Compound & Symmetry & System & Theory & Remark & Result & observed \\
\hline
cesium hexafluorocobaltate(IV) & #225 & v_Co× center & r²SCAN+U & - & change in total supercell magnetisation on introducing a vacancy 1 μ_B & - \\
Hf2ScNaS6 & #12 & - & r²SCAN & - & shear modulus 22 GPa; Young's modulus E 53 GPa & - \\
tungsten sulfoselenide & #6 & - & HSE & - & computed minimum direct energy gap 1.91 eV & WSeS (alloy, P63/mmc): optical gap = 1.77 eV (1 layer, micro-photoluminescence peak) \\
K7LiPb8O12 & R3 & (01-12) surface & r²SCAN & - & surface energy γ 0.45 J/m² & - \\
BeSr2O3 & #15 & - & r²SCAN & - & magnetization M 0.00 μB per atom & - \\
Sc2La2Sr2GeSiO12 & #146 & - & HSE & - & computed bandgap energy 6.01 eV & - \\
Ta2Se3 & P21/m & (10-1) surface & r²SCAN & - & vacuum work function 4.56 eV & - \\
Ge2Si(001) slab & #111 & - & r²SCAN & - & surface energy γ 1.19 J/m² & - \\
RhMg4LiF12 & #109 & - & r²SCAN & - & atomic volume 10.9 A^3/atom & - \\
Ti3RhSe6(11-23) slab & #148 & - & r²SCAN & on (11−23), next to Rh and Se & H2 dissociation barrier relative to the adsorbed molecule at the r2SCAN level 0.39 eV & - \\
Ba4Nb6O13 & I4mm & - & r²SCAN & - & atomic volume 14.2 A^3/atom & - \\
Cs6W2O9 & I4/m & - & r²SCAN & - & density ρ 5.14 g/cm3; formation energy with respect to competing phases 29 meV atom⁻¹; cohesive energy of the solid 4.85 eV per atom & - \\
NaTl2SrB3O9 & #146 & - & r²SCAN & - & atomic volume 12.0 A^3/atom & - \\
Mo7Al5N14 & #20 & - & r²SCAN & - & shear modulus 205 GPa; Young's modulus E 497 GPa & - \\
ThAcO2N(01-13) slab & #164 & - & r²SCAN+rVV10 & - & surface energy γ 1.15 J/m² & - \\
Re5W3Zr4(100) slab & #38 & - & r²SCAN & - & surface energy γ 2.98 J/m² & - \\
AlTaO4 & I-4m2 & - & r²SCAN & - & computed bandgap energy 2.78 eV & - \\
AuLa2Si2 & #12 & - & r²SCAN & - & shear modulus 44 GPa; Young's modulus E 110 GPa & - \\
Tb4Zr2N5 & R-3m & - & r²SCAN & 4f moments left out & largest local moment 0.05 μ_B; spontaneous magnetization 0.02 T; magnitude of the spin polarisation P at the Fermi energy 30 % & - \\
Bi6Cu5O12 & P-1 & - & GGA-PBEsol & - & density ρ 8.22 g/cm3; formation energy with respect to competing phases 50 meV atom⁻¹ & - \\
Rh4Co3Ge & #139 & - & r²SCAN & - & density ρ 10.47 g/cm3; formation energy with respect to competing phases 78 meV atom⁻¹; cohesive energy of the solid 5.09 eV per atom; N(E_F) 0.54 per eV per atom & - \\
CoFe4GeAs3 & #8 & - & r²SCAN & - & atomic volume 15.3 A^3/atom & - \\
W4Ta5C10 & #2 & - & r²SCAN & - & density ρ 13.70 g/cm3; formation energy with respect to competing phases 247 meV atom⁻¹; cohesive energy of the solid 7.95 eV per atom; N(E_F) 0.23 per eV per atom & - \\
Os2Sc4N & #227 & - & r²SCAN & - & computed bandgap energy 0.00 eV & - \\
Ag16Cd7PdSi8Se24S8 & Cm & - & r²SCAN, without spin-orbit coupling, over all directions & - & CBM effective mass 0.73 m_0 & - \\
K2Y3Cu4Sn4 & R-3m & - & r²SCAN+rVV10 & - & shear modulus 13 GPa; Young's modulus E 32 GPa & - \\
Cu3S2 & #166 & - & GGA-PBEsol & - & shear modulus 24 GPa; Young's modulus E 67 GPa & - \\
MgNb2Ir2Zn3 & I-42d & - & HSE & - & computed bandgap energy 0.79 eV & - \\
Hf2Au2AgNaO6(13-1) slab & #12 & - & r²SCAN & - & surface energy γ 0.87 J/m² & - \\
MgTlLi2SbSe4 & #160 & - & r²SCAN+rVV10 & - & magnetization M 0.00 μB per atom & - \\
yttrium carbodiimide & #12 & - & a fit to the RPA's screening (on r²SCAN's bands) & - & range-separation parameter 1.38 Å⁻¹ & - \\
Cu6SeS2 & #92 & - & r²SCAN & - & computed bandgap energy 0.78 eV & - \\